First-principles data

rock-salt RbBr (space group Fm-3m), at 3 GPa; DFT-PBE; GH 8.06 GPa; modulus of elasticity (Hill average) 21.87 GPa; elastic stiffness constant C11 61.27 GPa; elastic stiffness constant C12 7.61 GPa; elastic stiffness constant C44 2.48 GPa [experiment: RbBr (Fm-3m) at ambient pressure: Young's modulus = 17 GPa (polycrystal, 298 K), C12 = 4.8 GPa (single crystal); RbBr (NaCl structure, Fm-3m) at ambient pressure: C11 = 31.6 GPa (298 K, adiabatic); RbBr (cubic, Fm-3m) at ambient pressure: C44 = 3.8 GPa (single crystal, 300 K); RbBr (rock salt, Fm-3m) at ambient pressure: shear modulus = 6.46 GPa (single crystal, 295 K, Hill average of single-crystal constants, ultrasonic pulse)]
ordered Hf0.5Ti0.5C (space group P4/mmm); PET-OMAD-S (machine-learned potential); GH 159.7 GPa; modulus of elasticity (Hill average) 394.6 GPa; highest phonon frequency at q = 0 for the cell used in the calculation 645.7 cm⁻¹; mixing energy relative to TiC and HfC in the Fm-3m structure 64.63 meV per atom; Poisson's ratio (Voigt–Reuss–Hill average) 0.235; longitudinal sound velocity vl (polycrystalline) 7.044 km/s
scheelite WSrO4; PET-OMAD-S (machine-learned potential); GH 30.36 GPa; modulus of elasticity (Hill average) 79.54 GPa; elastic stiffness constant C11 116.8 GPa; elastic stiffness constant C12 64.03 GPa; elastic stiffness constant C13 42.93 GPa; elastic stiffness constant C33 101.0 GPa
LiI (space group Fm-3m); DFT (LDA); GH 17.15 GPa; modulus of elasticity (Hill average) 42.16 GPa; elastic stiffness constant C11 49.33 GPa; elastic stiffness constant C12 14.24 GPa; elastic stiffness constant C44 16.89 GPa [experiment: shear modulus = 10.89 GPa (NaCl structure, polycrystal, 298 K, Voigt-Reuss-Hill average of single-crystal constants, from single-crystal elastic constants), Young's modulus = 27.45 GPa (NaCl structure, polycrystal, 298 K, Voigt-Reuss-Hill average of single-crystal constants, from single-crystal elastic constants), C11 = 28.5 GPa (NaCl type, 298 K, adiabatic), C12 = 14.21 GPa (NaCl type, single crystal, 295 K), C44 = 13.5 GPa (300 K)]
WP (space group I4_1md); PET-OMAD-S (machine-learned potential); GH 97.81 GPa; modulus of elasticity (Hill average) 259.2 GPa; elastic stiffness constant C11 367.3 GPa; elastic stiffness constant C12 222.8 GPa; elastic stiffness constant C13 187.6 GPa; elastic stiffness constant C33 310.9 GPa
Al2NP (space group R3m); PET-MAD-S 1.6+D3(BJ) (machine-learned potential); GH 67.86 GPa; modulus of elasticity (Hill average) 172.3 GPa; elastic stiffness constant C11 208.3 GPa; elastic stiffness constant C12 61.01 GPa; elastic stiffness constant C13 75.61 GPa; elastic stiffness constant C33 298.7 GPa
AlCuIr2 (space group P3m1); PET-OMat-S (machine-learned potential); GH 99.87 GPa; modulus of elasticity (Hill average) 258.2 GPa; elastic stiffness constant C11 374.0 GPa; elastic stiffness constant C12 138.4 GPa; elastic stiffness constant C13 117.5 GPa; elastic stiffness constant C33 372.4 GPa
ordered BaSe0.5S0.5 (space group P4/mmm); DFT (LDA); GH 25.67 GPa; modulus of elasticity (Hill average) 65.20 GPa; highest phonon frequency at q = 0 for the cell used in the calculation 153.0 cm⁻¹; mixing energy relative to BaS and BaSe in the Fm-3m structure 12.68 meV per atom; Poisson's ratio (Voigt–Reuss–Hill average) 0.270; longitudinal sound velocity vl (polycrystalline) 4.071 km/s
matlockite-type SrFBr (space group P4/nmm); DFT-PBEsol; GH 23.58 GPa; modulus of elasticity (Hill average) 60.37 GPa; elastic stiffness constant C11 83.84 GPa; elastic stiffness constant C12 28.68 GPa; elastic stiffness constant C13 36.13 GPa [experiment: C11 = 88.7 GPa, C13 = 35 GPa]
ordered Si0.5Ge0.5O2 (space group Cmmm); DFT-PBEsol; GH 168.7 GPa; modulus of elasticity (Hill average) 417.0 GPa; Poisson's ratio (Voigt–Reuss–Hill average) 0.236; longitudinal sound velocity vl (polycrystalline) 9.582 km/s; speed of sound (shear waves, polycrystal) 5.635 km/s
PbPtSeTe (space group R3m); PET-OMAD-S (machine-learned potential); GH 13.90 GPa; modulus of elasticity (Hill average) 38.81 GPa; elastic stiffness constant C11 96.87 GPa; elastic stiffness constant C12 50.49 GPa; elastic stiffness constant C13 56.28 GPa; elastic stiffness constant C33 60.90 GPa
PtK2C2 (space group P-3m1); PET-OMAD-S (machine-learned potential); GH 19.39 GPa; modulus of elasticity (Hill average) 50.52 GPa; elastic stiffness constant C11 41.26 GPa; elastic stiffness constant C12 19.37 GPa; elastic stiffness constant C13 9.22 GPa; elastic stiffness constant C33 348.5 GPa
B1 BaO; DFT (LDA); GH 40.71 GPa; modulus of elasticity (Hill average) 105.5 GPa; elastic stiffness constant C11 156.2 GPa; elastic stiffness constant C12 51.37 GPa; elastic stiffness constant C44 34.35 GPa [experiment: shear modulus = 36 GPa (298 K), C11 = 121 GPa (rocksalt), C12 = 50 GPa (experimental value quoted from Madelung's handbook), C44 = 35.5 GPa (single crystal, 293 K, ultrasonic)]
xenotime YPO4 (space group I4_1/amd); PET-OMAD-S (machine-learned potential); GH 65.33 GPa; modulus of elasticity (Hill average) 170.1 GPa; elastic stiffness constant C11 262.4 GPa; elastic stiffness constant C12 32.81 GPa; elastic stiffness constant C13 94.15 GPa; elastic stiffness constant C33 356.9 GPa
marcasite-type OsP2 (space group Pnnm); DFT-PBEsol; GH 164.6 GPa; modulus of elasticity (Hill average) 398.9 GPa; Poisson's ratio (Voigt–Reuss–Hill average) 0.211; longitudinal sound velocity vl (polycrystalline) 6.858 km/s; speed of sound (shear waves, polycrystal) 4.149 km/s
In2Na2Se3S (space group Cm); DFT-PBEsol; GH 26.29 GPa; modulus of elasticity (Hill average) 65.74 GPa; highest phonon frequency at q = 0 for the cell used in the calculation 239.1 cm⁻¹; mixing energy relative to NaInS2 and NaInSe2 in the R-3m structure 6.129 meV per atom; Poisson's ratio (Voigt–Reuss–Hill average) 0.251; longitudinal sound velocity vl (polycrystalline) 4.010 km/s